First-principles data

With PBE+D4, we obtain for β-GaS (P63/mmc) a volume of 21.2 Å³/atom. When it is measured, the volume is 21.57 Å³/atom (diffraction).
Calculations on TaGe2 (P6_222) (uniaxial strain ε = +1% along [0001]) with DFT-PBEsol yield a volume of 15.9 Å³/atom. In experiments on unstrained TaGe2 (P6222), the volume is 15.79 Å³/atom (diffraction).
Calculations on SnGeSi8 (R3m) with PET-OMAD-S (machine-learned potential) yield a volume of 21.5 Å³/atom.
With DFT (r2SCAN), we obtain for CaMgH4 (P4/mmm) a volume of 10.8 Å³/atom.
With PET-OMat-S (machine-learned potential), we obtain for In2Ga2P3As (R3m) a volume of 24.4 Å³/atom.
With PET-MAD-S 1.6 (machine-learned potential), we obtain for Ta2NbCrN4 (P3m1) (+2.4% biaxial strain parallel to (0001)) a volume of 12.4 Å³/atom.
With rev-vdW-DF2, we obtain for MoVSeTe3 (P3m1) a volume of 24.0 Å³/atom.
With r²SCAN+rVV10, we obtain for ordered Ge0.75Si0.25 (P3m1) a volume of 22.0 Å³/atom.
With MACE-MPA-0 (machine-learned potential), we obtain for LuYNi2In (Amm2) (+1% biaxial strain parallel to (100)) a volume of 20.3 Å³/atom.
With PET-MAD-S 1.6 (machine-learned potential), we obtain for Pb3ZrTi2O9 (Pmm2) (+2% biaxial strain parallel to (001)) a volume of 13.7 Å³/atom.
With DFT-PBEsol, we obtain for theta-CuGa2 (-0.75% biaxial strain parallel to (001)) a volume of 14.9 Å³/atom. When unstrained CuGa2 (P4/mmm) is measured, the volume is 15.59 Å³/atom (diffraction).
Calculations on ordered Ga1.5Al0.5O3 (Cm) (-1.5% biaxial strain parallel to (001)) with DFT-PBEsol yield a volume of 10.0 Å³/atom.
With PET-OMat-S (machine-learned potential), we obtain for LaYGa2O6 (R32) (uniaxial strain ε = -1% along [0001]) a volume of 11.7 Å³/atom.
With DFT-PBEsol, we obtain for SiZr2SnO8 (Amm2) a volume of 10.8 Å³/atom.
Calculations on CsRbPtCl6 (F-43m) (under 8 GPa) with DFT-PBE yield a volume of 23.0 Å³/atom.
With DFT-PBEsol, we obtain for Y2Ni3PCl (R3m) a volume of 16.7 Å³/atom.